DFT results

Within r2SCAN0, chalcopyrite CdSiP$_{2}$ is found to have an average volume per atom of 21.0 A^3/atom.
Ba2YInSe5 (Cmc21) was studied in PBEsol, where its average volume per atom equals 28.9 A^3/atom. Measurements on it find a volume of 29.37 Å³/atom (153 K, diffraction).
Within MS2, ferrosilite (FeSiO$_{3}$) (Pbca) is found to have an average volume per atom of 11.0 A^3/atom. In the lab, it shows a volume of 10.94 Å³/atom (297 K, diffraction).
Ruddlesden-Popper Sr$_{2}$TiO$_{4}$ was studied in r2SCAN+D3, where its average volume per atom equals 13.4 A^3/atom. Experimentally, it has a volume of 13.58 Å³/atom (diffraction).
vacancy-ordered double perovskite Rb2SnBr6 (Fm-3m) was studied in vdW-DF2, where its average volume per atom equals 36.5 A^3/atom.
Within revPBE+D3, Na2In2SiS6 (Cc) is found to have an average volume per atom of 23.7 A^3/atom. In the lab, it shows a volume of 24.43 Å³/atom (293 K, diffraction).
Within PBE0, GdCd4O(BO3)3 (Cm) is found to have an average volume per atom of 12.1 A^3/atom. As measured, GdCd4O(BO3)3 (Cm) has a volume of 12.04 Å³/atom (293 K, diffraction).
1T-CrTe$_{2}$ was studied in vdW-DF3-opt2, where its average volume per atom equals 25.1 A^3/atom.
SbSBr (Pnma) was studied in LDA, where its average volume per atom equals 24.7 A^3/atom. In the lab, it shows a volume of 26.18 Å³/atom (diffraction).
Within HSE06, zinc-blende ZnS is found to have an average volume per atom of 20.0 A^3/atom. Experiment gives it a volume of 19.78 Å³/atom (diffraction).
Within PBE+D3, CsGdHgSe$_{3}$ (Cmcm) is found to have an average volume per atom of 31.1 A^3/atom. In the lab, CsGdHgSe3 (Cmcm) shows a volume of 30.58 Å³/atom (153 K, diffraction).
Within rev-vdW-DF2, NaInSe2 (R-3m) is found to have an average volume per atom of 24.3 A^3/atom. In experiments on NaInSe2 (R-3m), the volume is 23.79 Å³/atom (diffraction).
Within rVV10, TiP-type MoC is found to have an average volume per atom of 10.8 A^3/atom.
Within rVV10, AgAuTe$_{4}$ (P2/c) is found to have an average volume per atom of 29.9 A^3/atom. In experiments on it, the volume is 27.76 Å³/atom (diffraction).
B11 TiAg was studied in revPBE, where its average volume per atom equals 17.9 A^3/atom. Experimentally, TiAg (P4/mmm) has a volume of 17.17 Å³/atom (diffraction).
Within vdW-DF2, CsSbSe2 (P21/c) is found to have an average volume per atom of 40.5 A^3/atom. Experimentally, it has a volume of 35.65 Å³/atom (diffraction).
perovskite KCuF$_{3}$ (I4/mcm) was studied in r2SCAN+D4, where its average volume per atom equals 13.2 A^3/atom. As measured, it has a volume of 13.49 Å³/atom (diffraction).
Within rVV10, In(OH)$_{3}$ (R$\bar{3}$) is found to have an average volume per atom of 9.4 A^3/atom.
Within PBEsol, orthorhombic perovskite SrPbO$_{3}$ is found to have an average volume per atom of 14.7 A^3/atom. Experiment gives it a volume of 14.54 Å³/atom (diffraction).
2H-SnS2 (P-3m1) was studied in AM05 (remark: it relaxed far from the starting structure), where its average volume per atom equals 39.0 A^3/atom.
Within LDA, BaHo$_{2}$ZnO$_{5}$ (Pnma) is found to have an average volume per atom of 12.9 A^3/atom. Measurements on it find a volume of 13.87 Å³/atom (diffraction).
rock-salt TmAs (Fm-3m) was studied in optB88-vdW, where its average volume per atom equals 23.4 A^3/atom. Experimentally, it has a volume of 23.28 Å³/atom (diffraction).
Within optB88-vdW, Cs$_{2}$HgSn$_{3}$S$_{8}$ (P2$_{1}$2$_{1}$2$_{1}$) is found to have an average volume per atom of 30.6 A^3/atom. In experiments on it, the volume is 30.25 Å³/atom (293 K, diffraction).
rock-salt ThN (Fm-3m) was studied in optB86b-vdW, where its average volume per atom equals 17.1 A^3/atom. Experiment gives it a volume of 17.07 Å³/atom (diffraction).